First-principles data

- rock-salt lithium bromide: PBEsol static k value 12.7; vs expt.: static permittivity = 13.2 (NaCl type, infrared reflectivity oscillator fit)
- CsAg5Te3 in P42/mnm: r2SCAN+D3 calculated band gap E$_g$ 0.21 eV
- CrB-type scandium monosilicide in Cmcm: LAK unit-cell parameter a 4.011 Å, cell length b 9.917 Å, lattice parameter c 3.663 Å; vs expt.: a = 3.988, b = 9.882, c = 3.659 Å (powder, experimental cell quoted from ICSD 42946, on the paper's own axes)
- Pr$_3$Ga$_3$Ge$_2$O$_{10}$S$_3$ in P-62c: optB88-vdW ΔE$_f$ -2.30 eV/atom